DFT results

DFT (PBEsol) gives an ultrathin sheet of InSe (+2.4% in-plane uniaxial strain perpendicular to the shortest lattice vector) a conduction-band effective mass of 0.17 m₀. revPBE predicts that tetragonal SnInAu6 (space group P4/mmm, tetragonal) has a calculated VBM–CBM gap of 0.00 eV. DFT (PBEsol) predicts that L12 ZnPt3 (space group Pm-3m, cubic) has a cell volume per atom of 14.6 Å^3/atom. As measured, it has a volume of 14.75 Å³/atom (diffraction). DFT (PBEsol) gives hexagonal AgCo (space group P-6m2, hexagonal) a density of 10.04 g/cm³, an avg. NN distance rNN of 2.668 angstrom, an a-axis lattice constant of 2.668 angstrom, a lattice constant c of 4.475 angstrom and a mean bond length between the Ag site and its 12 nearest neighbours of 2.693 angstrom. PBE+D3(BJ) gives KCl (at 1 gigapascals) a calculated smallest valence-to-conduction band gap at the same k-point of 5.220 eV. Experiment gives KCl (NaCl structure, Fm-3m) at ambient pressure a band gap of 8.5 eV (approximate value). DFT-LDA predicts that hexagonal Bi2Hg (space group P6/mmm, hexagonal) has a C13 of 27.75 GPa, a C33 of 119.2 GPa, a C44 of 9.88 GPa, a νH of 0.384, a longitudinal wave velocity of the polycrystalline aggregate of 2.484 km/s and a polycrystalline shear wave velocity of 1.080 km/s. DFT (PBEsol) gives monoclinic SnGeSi10 (space group Cm, monoclinic) a harmonic mean of the directional hole effective masses of 0.195 m₀. DFT (PBEsol) predicts that monoclinic Co2SSb2O (space group Pm, monoclinic) (remark: doubtful: it includes the strain energy of another functional's geometry) has a ΔHf of -0.27 eV atom⁻¹. DFT (PBEsol) gives cubic In2Au (space group Fm-3m, cubic) an avg. NN distance rNN of 2.832 angstrom, an a-axis lattice constant of 6.540 angstrom and a mean bond length between the In site and its 4 nearest neighbours of 2.832 angstrom. In experiments on In2Au (Fm-3m), a = 6.51 Å (CaF2 type). DFT (PBE) predicts that C15 Co2Lu has a cell volume per atom of 14.8 Å^3/atom. When it is measured, the volume is 15.06 Å³/atom (diffraction). r2SCAN+SOC gives tetragonal Hf2Si2PCl (space group P4mm, tetragonal) (remark: doubtful: it includes the strain energy of another functional's geometry) a ΔHf of -0.90 eV atom⁻¹. MACE-MPA-0 (machine-learned potential) predicts that CaC2-type LuC2 (remark: without LO-TO splitting) has a highest optical phonon frequency at Γ of 1651 cm-1. DFT-LDA predicts that monoclinic Mo5TaN6 (space group C2/m, monoclinic) (+1% equibiaxial strain in (001)) has a calculated VBM–CBM gap of 0.00 eV. Tersoff (force field) gives trigonal Ge7Si (space group P3m1, trigonal) (+0.5% equibiaxial strain in (0001)) a cell volume per atom of 22.5 Å^3/atom. SevenNet-0 (machine-learned potential) predicts that orthorhombic BC2P (space group P2221, orthorhombic) (remark: doubtful: it relaxed to a cell whose proportions differ from the given one's by over 8%) has a cell volume per atom of 8.1 Å^3/atom. DFT (PBE) gives ScSi2TaO8 (space group I-4m2) a harmonic mean of the directional hole effective masses of 2.598 m₀. DFT (PBEsol) gives tetragonal PbSiGe2 (space group P-4m2, tetragonal) a N(E) within ~0.2 eV of EF of 0.098 states/eV per atom. DFT (PBEsol) gives Ti2PdNiSi4 (space group Pm) a cell volume per atom of 13.8 Å^3/atom. DFT (PBEsol) gives monoclinic Mo5W3N8 (space group Cm, monoclinic) (+2% equibiaxial strain in (001)) an a-axis lattice constant of 10.05 angstrom, a lattice parameter b of 5.789 angstrom, a lattice constant c of 5.589 angstrom, a density of 11.68 g/cm³, an avg. NN distance rNN of 2.150 angstrom and a minimum distance from W to its nearest neighbors of 2.109 angstrom. DFT (r2SCAN) gives SnSiO4 (space group P21/c) (+2.4% biaxial strain in the (001) plane) a harmonic mean of the directional hole effective masses of 1.508 m₀, a strain energy of 13.41 meV/atom and an average in-plane normal stress (+ tensile, − compressive) of 9.126 GPa. DFT (PBEsol) predicts that rhombohedral CdMgS2 (space group R-3m, rhombohedral) (-0.75% equibiaxial strain in (0001)) has a harmonic mean of the directional hole effective masses of 0.712 m₀. PBE+D3 predicts that Se (space group Pbam) has a cell volume per atom of 22.8 Å^3/atom. Experimentally, Se (P21/c) has a volume of 30.13 Å³/atom (diffraction). DFT (PBE) gives CuCrTiS4 (space group Ima2) (remark: doubtful: it includes the strain energy of another functional's geometry) a ΔHf of -0.90 eV atom⁻¹. DFT (r2SCAN) gives hexagonal AuPtBa2As2 (space group P-6m2, hexagonal) (+1.5% equibiaxial strain in (11-20)) a N(E) within ~0.2 eV of EF of 0.276 states/eV per atom, a strain energy of 3.688 meV/atom and an average in-plane normal stress (+ tensile, − compressive) of 1.402 GPa.